Calculated properties

crystal  space group  case  functional  result  experiment
AgCuI2  P-4m2  -  vdW-DF  Hill-averaged shear modulus GH 5.71 GPa; polycrystalline Young's modulus (Hill) 15.97 GPa; νH 0.399; longitudinal wave velocity of the polycrystalline aggregate 2.611 km/s; aggregate shear-wave velocity VS 1.069 km/s; elastic Debye temperature θD 109.8 K  -
LiF  Fm-3m  at 15 GPa  PET-OMAD-S (machine-learned potential)  Hill-averaged shear modulus GH 80.12 GPa; polycrystalline Young's modulus (Hill) 197.5 GPa; elastic modulus C11 255.7 GPa; elastic modulus C12 56.81 GPa; elastic modulus C44 69.31 GPa; νH 0.233  LiF (Fm-3m) at ambient pressure: shear modulus = 45.8 GPa (300 K, sqrt(C44(C11-C12)/2) from single-crystal constants), Young's modulus = 110 GPa, C12 = 42 GPa (300 K), C44 = 63.2 GPa (single crystal), Poisson's ratio = 0.225; LiF (cubic, Fm-3m) at ambient pressure: C11 = 112 GPa (single crystal, 298 K)
NaIn2  P63/mmc  -  PET-MAD-S 1.6 (machine-learned potential)  Hill-averaged shear modulus GH 19.62 GPa; polycrystalline Young's modulus (Hill) 48.94 GPa; elastic modulus C11 75.69 GPa; elastic modulus C12 19.45 GPa; elastic modulus C13 18.58 GPa; elastic modulus C33 39.38 GPa  -
Cu2Li  P6/mmm  -  PET-OMat-S (machine-learned potential)  Hill-averaged shear modulus GH 17.80 GPa; polycrystalline Young's modulus (Hill) 49.82 GPa; elastic modulus C11 141.8 GPa; elastic modulus C12 82.65 GPa; elastic modulus C13 26.14 GPa; elastic modulus C33 186.5 GPa  -
BaSr3Te4  Pm-3m  -  PET-OMAD-S (machine-learned potential)  Hill-averaged shear modulus GH 19.33 GPa; polycrystalline Young's modulus (Hill) 48.75 GPa; highest Gamma-point phonon wavenumber of the calculated cell 131.5 cm^-1; enthalpy of mixing ΔH_mix from the Fm-3m end members BaTe and SrTe 17.99 meV per atom; νH 0.261; longitudinal wave velocity of the polycrystalline aggregate 3.450 km/s  -
dolomite (C2CaMgO6)  -  -  PET-OMAD-S (machine-learned potential)  Hill-averaged shear modulus GH 44.52 GPa; polycrystalline Young's modulus (Hill) 115.2 GPa; elastic modulus C11 200.9 GPa; elastic modulus C12 70.51 GPa; elastic modulus C13 58.01 GPa; elastic modulus C33 106.8 GPa  shear modulus = 45 GPa (dolomite, isotropic polycrystal average), Young's modulus = 116.6 GPa (dolomite), C11 = 205 GPa (dolomite, 298 K), C12 = 71 GPa (ultrasonic), C13 = 57.4 GPa (dolomite), C33 = 113 GPa (dolomite, 298 K)
SeZn  Fm-3m  -  PET-OMAD-S (machine-learned potential)  Hill-averaged shear modulus GH 37.02 GPa; polycrystalline Young's modulus (Hill) 95.77 GPa; relative energy vs. the wurtzite polymorph 254.3 meV per atom; νH 0.294; longitudinal wave velocity of the polycrystalline aggregate 4.399 km/s; aggregate shear-wave velocity VS 2.378 km/s  SeZn (F-43m): shear modulus = 29.1 GPa, Young's modulus = 70.3 GPa (polycrystal, CVD material), longitudinal speed of sound = 4.27 km/s (298 K), transverse speed of sound = 2.46 km/s; SeZn (sphalerite, F-43m): Poisson's ratio = 0.28 (CVD material)
AsB2InP2  P3m1  -  PET-OMat-S (machine-learned potential)  Hill-averaged shear modulus GH 51.21 GPa; polycrystalline Young's modulus (Hill) 130.2 GPa; elastic modulus C11 147.4 GPa; elastic modulus C12 30.80 GPa; elastic modulus C13 83.91 GPa; elastic modulus C33 210.9 GPa  -
CuLi2Sb  F-43m  -  LDA  Hill-averaged shear modulus GH 44.07 GPa; polycrystalline Young's modulus (Hill) 108.4 GPa; elastic modulus C11 93.89 GPa; elastic modulus C12 53.20 GPa; elastic modulus C44 73.44 GPa  -
w-InN  -  (0001) biaxial strain, ε = +1.5%  PBEsol  Hill-averaged shear modulus GH 54.46 GPa; polycrystalline Young's modulus (Hill) 142.6 GPa; elastic modulus C11 204.9 GPa; elastic modulus C12 94.60 GPa; elastic modulus C13 81.68 GPa; elastic modulus C33 196.7 GPa  InN (P63mc): C11 = 225 GPa (film, grazing-incidence inelastic x-ray scattering), C13 = 108 GPa (film, grazing-incidence inelastic x-ray scattering), C33 = 265 GPa (film, grazing-incidence inelastic x-ray scattering); unstrained InN (wurtzite, P63mc): C12 = 104 GPa (300 K)
AlBaGeH  P3m1  uniaxially strained by -1.6% along [0001]  PBEsol  Hill-averaged shear modulus GH 41.09 GPa; polycrystalline Young's modulus (Hill) 97.59 GPa; elastic modulus C11 131.5 GPa; elastic modulus C12 29.35 GPa; elastic modulus C13 27.91 GPa  -
BeS2Zn  P-4m2  -  PET-OMAD-S (machine-learned potential)  Hill-averaged shear modulus GH 45.90 GPa; polycrystalline Young's modulus (Hill) 116.5 GPa; elastic modulus C11 152.0 GPa; elastic modulus C12 33.21 GPa; elastic modulus C13 64.73 GPa; elastic modulus C33 128.2 GPa  -
Ca3NSb  Pm-3m  -  PBEsol  Hill-averaged shear modulus GH 53.55 GPa; polycrystalline Young's modulus (Hill) 125.0 GPa; elastic modulus C11 135.7 GPa; elastic modulus C12 26.22 GPa; elastic modulus C44 52.78 GPa  -
ordered Mg0.25Cd0.75Ag  Im-3m  -  PET-OMAD-S (machine-learned potential)  Hill-averaged shear modulus GH 19.05 GPa; polycrystalline Young's modulus (Hill) 53.16 GPa; highest Gamma-point phonon wavenumber of the calculated cell 220.9 cm^-1; enthalpy of mixing ΔH_mix from the Pm-3m end members MgAg and CdAg -5.577 meV per atom; νH 0.395  -
Co2Si2Zr  Fmmm  -  PET-OMAD-S (machine-learned potential)  Hill-averaged shear modulus GH 106.6 GPa; polycrystalline Young's modulus (Hill) 267.5 GPa; highest Gamma-point phonon wavenumber of the calculated cell 504.1 cm^-1; νH 0.255; longitudinal wave velocity of the polycrystalline aggregate 6.953 km/s; aggregate shear-wave velocity VS 3.987 km/s  -
zinc-blende ZnS  F-43m  -  PET-OMAD-S (machine-learned potential)  Hill-averaged shear modulus GH 33.33 GPa; polycrystalline Young's modulus (Hill) 87.21 GPa; elastic modulus C11 102.4 GPa; elastic modulus C12 62.40 GPa; elastic modulus C44 46.96 GPa; νH 0.308  shear modulus = 32.3 GPa (sphalerite, isotropic polycrystal average), Young's modulus = 75 GPa (zincblende), C11 = 104.6 GPa (cubic, 293 K), C12 = 66.6 GPa (zincblende), C44 = 46.2 GPa (cubic ZnS structure), Poisson's ratio = 0.31 (cubic, polycrystal, 293 K)
AgF2H  R-3m  -  PBE  Hill-averaged shear modulus GH 4.99 GPa; polycrystalline Young's modulus (Hill) 14.32 GPa; elastic modulus C11 41.07 GPa; elastic modulus C12 30.71 GPa; elastic modulus C13 35.01 GPa  -
L12 Cu3Pd  -  -  PET-OMAD-S (machine-learned potential)  Hill-averaged shear modulus GH 55.69 GPa; polycrystalline Young's modulus (Hill) 150.2 GPa; elastic modulus C11 203.0 GPa; elastic modulus C12 145.9 GPa; elastic modulus C44 86.85 GPa; νH 0.348  -
CN2Nb2Zr  P3m1  -  PET-OMat-S (machine-learned potential)  Hill-averaged shear modulus GH 133.8 GPa; polycrystalline Young's modulus (Hill) 342.8 GPa; elastic modulus C11 433.9 GPa; elastic modulus C12 152.7 GPa; elastic modulus C13 201.1 GPa; elastic modulus C33 369.5 GPa  -
ordered Ge0.25Si0.75  Fmm2  -  PBEsol  Hill-averaged shear modulus GH 43.48 GPa; polycrystalline Young's modulus (Hill) 110.4 GPa; νH 0.269; empirical Vickers hardness estimate 6.565 GPa; longitudinal wave velocity of the polycrystalline aggregate 6.789 km/s; aggregate shear-wave velocity VS 3.814 km/s  -
tetragonal O3PbTi  -  under 20 GPa  PET-OMAD-S (machine-learned potential)  Hill-averaged shear modulus GH 109.7 GPa; polycrystalline Young's modulus (Hill) 287.6 GPa; elastic modulus C11 442.9 GPa; elastic modulus C12 177.3 GPa; elastic modulus C13 179.9 GPa; elastic modulus C33 342.7 GPa  O3PbTi (P4mm) at ambient pressure: Young's modulus = 81 GPa (298 K), C12 = 101 GPa (Brillouin scattering), C33 = 60 GPa (single crystal, Brillouin scattering); O3PbTi (perovskite, P4mm) at ambient pressure: C11 = 235 GPa (300 K, Brillouin scattering); O3PbTi (tetragonal, P4mm) at ambient pressure: C13 = 70 GPa
B3N2P  I-4m2  -  PET-OMAD-S (machine-learned potential)  Hill-averaged shear modulus GH 233.6 GPa; polycrystalline Young's modulus (Hill) 539.3 GPa; elastic modulus C11 517.4 GPa; elastic modulus C12 74.04 GPa; elastic modulus C13 147.9 GPa; elastic modulus C33 583.2 GPa  -
IrRu3  Pm-3m  -  PET-OMAD-S (machine-learned potential)  Hill-averaged shear modulus GH 234.6 GPa; polycrystalline Young's modulus (Hill) 568.9 GPa; highest Gamma-point phonon wavenumber of the calculated cell 177.0 cm^-1; alloy formation energy referenced to the Fm-3m phases of iridium and ruthenium -47.81 meV per atom; νH 0.212; longitudinal wave velocity of the polycrystalline aggregate 6.499 km/s  -
AlCTiW  P6_3mc  -  MACE-MPA-0 (machine-learned potential)  Hill-averaged shear modulus GH 120.0 GPa; polycrystalline Young's modulus (Hill) 303.1 GPa; elastic modulus C11 373.3 GPa; elastic modulus C12 159.4 GPa; elastic modulus C13 127.3 GPa; elastic modulus C33 347.0 GPa  -
Heusler HfCu2Al  Fm-3m  -  PET-OMAD-S (machine-learned potential)  Hill-averaged shear modulus GH 42.52 GPa; polycrystalline Young's modulus (Hill) 115.3 GPa; elastic modulus C11 167.5 GPa; elastic modulus C12 116.3 GPa; elastic modulus C44 59.74 GPa; νH 0.356  -
B20 CoSi  P213  -  PBEsol  Hill-averaged shear modulus GH 128.3 GPa; polycrystalline Young's modulus (Hill) 327.1 GPa; elastic modulus C11 408.2 GPa; elastic modulus C12 159.1 GPa; elastic modulus C44 130.8 GPa; νH 0.275  C11 = 354.3 GPa (single crystal, 6.5 K, sound velocities), C12 = 133.2 GPa (single crystal, 6.5 K, sound velocities), C44 = 118.5 GPa (single crystal, 6.5 K, sound velocities)
BaGeHSc  P-6m2  -  LDA  Hill-averaged shear modulus GH 30.55 GPa; polycrystalline Young's modulus (Hill) 77.31 GPa; νH 0.265; longitudinal wave velocity of the polycrystalline aggregate 4.365 km/s; aggregate shear-wave velocity VS 2.467 km/s; elastic Debye temperature θD 295.3 K  -
AlNbO4  C2/c  -  PBEsol  Hill-averaged shear modulus GH 98.63 GPa; polycrystalline Young's modulus (Hill) 259.3 GPa; νH 0.314; longitudinal wave velocity of the polycrystalline aggregate 8.197 km/s; aggregate shear-wave velocity VS 4.266 km/s  -
CaGaO  P4/nmm  -  SevenNet-l3i5 (machine-learned potential)  Hill-averaged shear modulus GH 29.21 GPa; polycrystalline Young's modulus (Hill) 78.02 GPa; elastic modulus C11 137.9 GPa; elastic modulus C12 53.95 GPa; elastic modulus C13 63.09 GPa; elastic modulus C33 88.75 GPa  -
delta-CuTi  P4/mmm  -  MACE-MPA-0 (machine-learned potential)  Hill-averaged shear modulus GH 33.37 GPa; polycrystalline Young's modulus (Hill) 91.25 GPa; elastic modulus C11 129.3 GPa; elastic modulus C12 101.7 GPa; elastic modulus C13 106.7 GPa; elastic modulus C33 146.4 GPa  CuTi (amorphous): Young's modulus = 96.7 GPa (293 K)
ordered HfTa0.5Nb0.5C2  P4/mmm  -  MACE-MPA-0 (machine-learned potential)  Hill-averaged shear modulus GH 212.9 GPa; polycrystalline Young's modulus (Hill) 520.8 GPa; elastic modulus C11 598.4 GPa; elastic modulus C12 212.0 GPa; elastic modulus C13 138.0 GPa; elastic modulus C33 646.9 GPa  -
ordered Nb0.5Ta0.5Mo  Fm-3m  -  PET-MAD-S 1.6 (machine-learned potential)  Hill-averaged shear modulus GH 73.48 GPa; polycrystalline Young's modulus (Hill) 191.2 GPa; elastic modulus C11 275.1 GPa; elastic modulus C12 102.8 GPa; elastic modulus C44 66.08 GPa; νH 0.301  -